DFT results

Formula; Space group; System; Method; Remark; Result; experiment
wollastonite-type calcium metagermanate; -; Au_Ge defect (site 2 of 3), on 1 of 6 sublattice sites; r2SCAN0; doubtful; calculated widest DOS gap near the Fermi level EF 3.523 eV; -
monoclinic ordered SnS1.2Se0.8; Cm; P_Se defect (site 3 of 4), on 1 of 8 sublattice sites; r2SCAN+D3(BJ); doubtful; calculated widest DOS gap near the Fermi level EF 0.701 eV; undoped SnS1.2Se0.8 (alloy, P-3m1): band gap = 1.71 eV (300 K, piezoreflectance)
beta-V2O5; P21/m; Br substituting for O (site 5 of 5), 1 in 20; HSE06+D3(BJ); -; "calculated widest DOS gap near the Fermi level EF 1.342 eV; calculated ε(lowest unoccupied) − ε(highest occupied) 0.000 eV; M_tot per cell 1 Bohr magnetons; largest atomic spin magnetic moment 0.287 Bohr magnetons"; undoped V2O5 (Pmmn): band gap = 2.2 eV (indirect)
HgTeSe2; -; As_Se defect in a sheet, on 1 of 24 sublattice sites; HSE06; -; "calculated widest DOS gap near the Fermi level EF 1.631 eV; calculated ε(lowest unoccupied) − ε(highest occupied) 0.484 eV; M_tot per cell 1 Bohr magnetons; largest atomic spin magnetic moment 0.132 Bohr magnetons"; -
tetragonal Cs2AgF5 (cesium silver fluoride); P4/mmm; V_Ag× defect, 32-site supercell; r2SCAN+D4; doubtful: the result may have an error that comes from the set-up or the analysis; calculated widest DOS gap near the Fermi level EF 0.301 eV; -
monoclinic Sr4Sn4O11 (strontium tin oxide); Pm; Pb_Sn defect (5-fold site), x_Pb = 25%; PBEsol; -; "calculated widest DOS gap near the Fermi level EF 0.551 eV; calculated ε(lowest unoccupied) − ε(highest occupied) 0.551 eV"; -
Sc2InN3; P2/m; Ge substituting for In, 1 in 4; r2SCAN; -; "calculated widest DOS gap near the Fermi level EF 0.821 eV; calculated ε(lowest unoccupied) − ε(highest occupied) 0.000 eV"; -
monoclinic ordered Y2Se2.5Te0.5; C2/m; -; r2SCAN; -; "calculated widest DOS gap near the Fermi level EF 0.567 eV; calculated ε(lowest unoccupied) − ε(highest occupied) 0.567 eV"; -
Ga4Al4PAs7; R3; -; HSE06; -; "calculated widest DOS gap near the Fermi level EF 0.578 eV; calculated ε(lowest unoccupied) − ε(highest occupied) 0.578 eV"; -
orthorhombic Mg2InSbN4; Pmn2_1; Bi_Mg defect, on 1 of 8 sublattice sites; HSE06; -; "calculated widest DOS gap near the Fermi level EF 1.151 eV; calculated ε(lowest unoccupied) − ε(highest occupied) 0.000 eV"; -
CdAt3; C2; neutral At vacancy (site 2 of 4), 32-atom cell; DD-r2SCANH; -; "calculated widest DOS gap near the Fermi level EF 2.106 eV; M_tot per cell 1 Bohr magnetons; largest atomic spin magnetic moment 0.283 Bohr magnetons"; -
monoclinic RuFeTe4 (ruthenium iron telluride); P2/m; V_Te× defect (4-fold site), 24-site supercell; HISS; -; "calculated widest DOS gap near the Fermi level EF 1.011 eV; calculated ε(lowest unoccupied) − ε(highest occupied) 1.011 eV"; -